Simulation summary

- cubic SrF2: revPBE cell volume per atom 17.5 Å^3/atom [lab value: volume = 16.26 Å³/atom (diffraction)]
- VZr3S2Se6 (Pm): PBE+D3(BJ) cell volume per atom 22.4 Å^3/atom
- orthorhombic LiTa2O5 (Pmmn): PBE+D3(BJ) cell volume per atom 12.2 Å^3/atom
- quartz-type BPO4 (P3121), +3% (0001) biaxial strain: MACE-MPA-0 (machine-learned potential) cell volume per atom 10.5 Å^3/atom [lab value: unstrained BPO4 (P3121): volume = 9.48 Å³/atom (diffraction)]
- Cd2ZnS2Se (P3m1): GGA-PBE cell volume per atom 25.1 Å^3/atom
- tetragonal VMoN2 (P4/mmm): PET-OMat-S (machine-learned potential) cell volume per atom 9.5 Å^3/atom
- orthorhombic MnFe2PdB2 (Cmm2), +3% (100) biaxial strain: GGA-PBEsol cell volume per atom 9.8 Å^3/atom
- orthorhombic HfTi8 (Amm2), +2% (001) biaxial strain: GGA-PBEsol cell volume per atom 17.4 Å^3/atom